Simulation summary

Fe5Pt6Ni (Cmmm, #65)
functional: r2SCAN
unit-cell parameter a: 3.879 Å
b-axis lattice constant: 11.63 Å
unit cell dimension c: 7.356 Å
density ρ: 15.09 g/cm^3
mean nearest-neighbour (NN) spacing: 2.633 Å

γ-ZrH (P4_2/mmc, #131), (001) biaxial strain, ε = -0.8%
functional: r2SCAN
unit-cell parameter a: 3.227 Å
unit cell dimension c: 4.996 Å
density ρ: 5.890 g/cm^3
mean nearest-neighbour (NN) spacing: 2.040 Å
shortest Zr–neighbor distance in the first coordination shell: 2.040 Å
longest Zr–neighbour distance in the first coordination sphere: 2.040 Å
experiment: unstrained ZrH (P42/mmc): a = 3.243, c = 4.948 Å (diffraction)

Nb2V2S5Se3 (P3m1, #156), at p = 3 GPa
functional: r2SCAN+D3(BJ)
unit-cell parameter a: 3.333 Å
unit cell dimension c: 22.71 Å
density ρ: 5.206 g/cm^3
mean nearest-neighbour (NN) spacing: 2.434 Å
V-site bond length averaged over the 6 nearest neighbours: 2.389 Å

Ba2InP2 (Cmc2_1, #36), (001) biaxial strain, ε = +1.5%
functional: r2SCAN
unit-cell parameter a: 4.397 Å
b-axis lattice constant: 16.79 Å
unit cell dimension c: 8.926 Å
density ρ: 4.551 g/cm^3
mean nearest-neighbour (NN) spacing: 2.886 Å
shortest P–neighbor distance in the first coordination shell: 2.606 Å